First-principles data

We ran r²SCAN on orthorhombic Ba2 Ni1 Rh1 Sn4 (space group No. 38) and found that its volume is 26.4 Å³/atom.

We ran r2SCAN+rVV10 on tetragonal Br1 F4 N1 O1 (space group No. 108) and found that its volume is 14.3 Å³/atom.

When orthorhombic Mg2 Pt2 Sc1 (space group No. 59) is calculated with r²SCAN, the volume is 19.2 Å³/atom.

We ran r²SCAN on monoclinic Cu2 Li2 O6 Po1 (space group No. 12) and found that its volume is 11.5 Å³/atom.

When tetragonal Au1 Co4 Ga5 (space group No. 123) is calculated with r²SCAN, the volume is 12.7 Å³/atom.

When orthorhombic Pd5 Y2 Zn5 (space group No. 47) is calculated with r²SCAN, the volume is 17.0 Å³/atom.

We ran r²SCAN on monoclinic Ga2 Mg2 Pd3 (space group No. 12) and found that its volume is 16.4 Å³/atom.

We ran r²SCAN on cubic Ba4 Mg1 O12 Sb3 (space group No. 229) and found that its volume is 14.1 Å³/atom.

We ran r²SCAN on monoclinic Cu1 Ir2 Zn1 (space group No. 12) and found that its volume is 13.5 Å³/atom.

Experiment gives C6H6N4O4 (P-1) a volume of 9.46 Å³/atom (295 K, diffraction). We ran r2SCAN+rVV10 on triclinic C6H6N4O4 (space group No. 2) and found that its volume is 8.8 Å³/atom.

When tetragonal Ge1 In1 Pt5 (space group No. 123) is calculated with r²SCAN, the volume is 16.3 Å³/atom.

We ran r²SCAN on Ca2MgZn16 (space group R3m) and found that its volume is 16.1 Å³/atom.

When orthorhombic Co1 F6 Li1 Tl2 (space group No. 71) is calculated with r2SCAN+U, the volume is 13.8 Å³/atom.

We ran r2SCAN+rVV10 on rhombohedral Ce1 K1 Se2 (space group No. 166) and found that its volume is 31.1 Å³/atom.

When MgC2O4·2H2O (Fddd) is measured, the volume is 10.14 Å³/atom (290 K, diffraction). When β-MgC2O4·2H2O (space group No. 70) is calculated with r2SCAN+rVV10, the volume is 9.7 Å³/atom.

When rhombohedral Ce1 I6 Li2 Rb1 (space group No. 146) is calculated with r2SCAN+U, the volume is 40.3 Å³/atom.

We ran r2SCAN+U on orthorhombic BiCoO3 (bismuth cobaltite) (space group No. 62) and found that its volume is 11.8 Å³/atom.

Experimentally, ZnSiO3 (C2/c) has a volume of 11.05 Å³/atom (diffraction). When orthorhombic ZnSiO3 (zinc metasilicate) (space group No. 72) is calculated with r²SCAN, the volume is 12.3 Å³/atom.

When orthorhombic Ge6 Ta5 V5 (space group No. 38) is calculated with r²SCAN, the volume is 15.1 Å³/atom.

In experiments on C14H20N6NiS4 (P-1), the volume is 11.80 Å³/atom (293 K, diffraction). When triclinic C14H20N6NiS4 (space group No. 2) is calculated with r2SCAN+rVV10, the volume is 11.1 Å³/atom.

When Ba3Y2ReO9 (space group P-3m1) is calculated with r²SCAN, the volume is 15.4 Å³/atom.

We ran r²SCAN on orthorhombic Nb2 Rh5 Zr1 (space group No. 55) and found that its volume is 15.7 Å³/atom.

We ran r2SCAN+U on trigonal Br6 Ca1 Ce1 Na1 (space group No. 163) and found that its volume is 34.4 Å³/atom.

When orthorhombic Ge1 Ni1 Sc1 (space group No. 62) is calculated with r²SCAN, the volume is 15.4 Å³/atom.

We ran r²SCAN on tetragonal In1 Nb1 Ru2 (space group No. 123) and found that its volume is 16.1 Å³/atom.

We ran r²SCAN on Pd2HfSb (space group P63/mmc) and found that its volume is 18.5 Å³/atom.

When rhombohedral Pt3 Sc4 (space group No. 148) is calculated with r²SCAN, the volume is 18.8 Å³/atom.

When hexagonal Ir3 Rh3 W2 (space group No. 187) is calculated with r²SCAN, the volume is 14.2 Å³/atom.

When tetragonal ordered ZrPdCuIn0.5Ga0.5 (space group No. 115) is calculated with r²SCAN, the volume is 16.4 Å³/atom.

We ran r2SCAN+rVV10 on orthorhombic As1 Ba1 Mg1 Sb1 Sr1 (space group No. 36) and found that its volume is 33.2 Å³/atom.

When triclinic Mn8 O16 Po1 (space group No. 2) is calculated with r2SCAN+U, the volume is 11.2 Å³/atom.

When monoclinic Rh1 Sc3 Si3 (space group No. 12) is calculated with r²SCAN, the volume is 17.3 Å³/atom.